Compound & measured & Method & Atomic volume [Å³ per atom] \\
\hline
orthorhombic lead monoxide & volume = 19.08 Å³/atom (diffraction) & rev-vdW-DF2 & 19.6 \\